Simulation summary

Within LDA, Pb5C4Ge in R3m (at 3 GPa) is found to have a DOS near EF (about ±0.2 eV) of 0.191 states/eV per atom.

Within PBE+D3(BJ), ZrTaS3Te in P3m1, #156 is found to have a formation energy of -1.10 eV per atom.

Ga6BSi2 in P-62m, #189 was studied in revPBE, where its calculated band gap equals 0.00 eV.

A sheet of WSSe was studied in HSE06@PBE, where its electron affinity (EA) equals 3.29 eV.

Sn3SiGe4 in P3m1, #156 (-1.5% biaxial strain in the (11-20) plane) was studied in PBE, where its strain perpendicular to the (11-20) plane equals 1.517 %.

Mg4As2O9 in P-3, #147 (at 2 GPa) was studied in PBE, where its calculated direct band gap equals 1.580 eV.

AlN in P63/mmc, #194 (+1.5% uniaxial strain along [11-20]) was studied in PBEsol+D3, where its orientationally averaged effective hole mass (harmonic average) equals 0.675 m_0, its elastic strain energy equals 3.305 meV/atom and its uniaxial stress σ (positive in tension) equals 8.108 GPa.

Within PBEsol, GeSi3 in R3m (+2.4% biaxial strain in the (0001) plane) is found to have a lowest q = 0 optical phonon frequency ν_opt (minus sign if imaginary) of 89.34 cm⁻¹.

BaPbF2Cl2 in R-3m, #166 was studied in PBEsol (remark: doubtful: it includes the strain energy of another functional's geometry), where its formation energy equals -2.28 eV per atom.

Within PBEsol, Sc5AlN6 in C2/m, #12 is found to have a minimum first-shell coordination distance d_min of N of 2.132 Å and a maximum first-shell N–neighbour separation r_max of 2.251 Å.

Within r2SCAN, Sn4SSe3 in P4/mmm, #123 (on the lattice of Pb4SSe3) is found to have a mean nearest-neighbor separation of 3.026 Å and an average distance from the Sn site to its 6 nearest neighbors of 3.065 Å.

Within PBEsol, Sr2TiZrO6 in Fm-3m is found to have a crystallographic density Dx of 5.275 g/cm^3, a mean nearest-neighbor separation of 2.137 Å, an a-axis lattice constant of 8.024 Å and an average distance from the Zr site to its 6 nearest neighbors of 2.065 Å.

Within PBEsol, HfZr3O8 in C222, #21 is found to have an atomic volume of 14.1 Å³/atom.

Within PET-OMat-S (machine-learned potential), Si3P4 in P63/m, #176 is found to have an atomic volume of 21.8 Å³/atom.

RbFeZr2O6 in Amm2, #38 (on the lattice of KFeZr2O6) was studied in PBEsol, where its mean nearest-neighbor separation equals 2.067 Å and its average distance from the Rb site to its 7 nearest neighbors equals 2.933 Å.

Within MACE-MPA-0 (machine-learned potential), V2Si3C5 in P3m1, #156 is found to have an atomic volume of 11.0 Å³/atom.

BaSrTi2O6 in P4mm, #99 (-1.5% biaxial strain in the (001) plane) was studied in CHGNet 0.3.0 (machine-learned potential), where its elastic strain energy equals 4.401 meV/atom and its average in-plane stress (tensile positive) equals -3.500 GPa.

willemite-II Si3N4 in I-43d, #220 (-0.5% biaxial strain in the (111) plane) was studied in PBE (remark: doubtful), where its electron effective mass m* equals 0.75 m_0. As measured, Si3N4 (amorphous) has an electron mass of 0.5 m_e (film, approximate value).

In2Al2SbAs3 in Pm, #6 was studied in LDA, where its lowest q = 0 optical phonon frequency ν_opt (minus sign if imaginary) equals 51.96 cm⁻¹.

Within MACE-MPA-0 (machine-learned potential), Cu3SSe2 in Cmcm, #63 is found to have a bulk elastic modulus of 68 GPa.

Within PBE, Ti5Si3 in P63/mcm (remark: doubtful: the average over energy may be far from the value at the Fermi level itself, and can even change the other way) is found to have a DOS near EF (about ±0.4 eV) of 0.689 states/eV per atom.

Within LDA, Ag3Ni in Pm-3m, #221 (remark: doubtful) is found to have a DOS near EF (about ±0.2 eV) of 0.480 states/eV per atom.

berlinite (AlPO4) in P3121 was studied in SevenNet-0 (machine-learned potential), where its atomic volume equals 13.8 Å³/atom. As measured, it has a volume of 12.86 Å³/atom (diffraction).

Within AM05, MoB2 in P63/mmc (+4.5% biaxial strain in the (11-20) plane) is found to have a calculated band gap of 0.00 eV. Experimentally, unstrained MoB2 (hexagonal, P6/mmm) has a band gap of 0 eV (metallic, no gap).